[LAK] Cd3Zn3SSe5 (P3m1): computed energy gap = 1.51 eV
[LDA (VWN)] ScInO₃ (R3̄): computed energy gap = 3.18 eV
[GGA-PBE] Sc₂GeSiO₇ (Cm), pressurized to 12 GPa: computed energy gap = 4.76 eV
[GW (G0W0 from PBE)] Al₃YO₆ (R3): computed energy gap = 7.29 eV
[HSE06@PBE] rhombohedral NbKO₃: computed energy gap = 4.00 eV
[r2SCAN+D3(BJ)] α-Ge₃N₄, pressurized to 4 GPa: computed energy gap = 3.07 eV
[GW (G0W0 from PBE)] Hf3TiO8 (P-4m2): computed energy gap = 3.93 eV
[HSE] Fe₂BiLaO₆ (R3), (0001) plane strained biaxially by -1.6%: computed energy gap = 2.33 eV; vs expt.: unstrained Fe2BiLaO6 (orthorhombic perovskite, Pnma): band gap = 2.17 eV (ceramic, UV-Vis-NIR diffuse reflectance)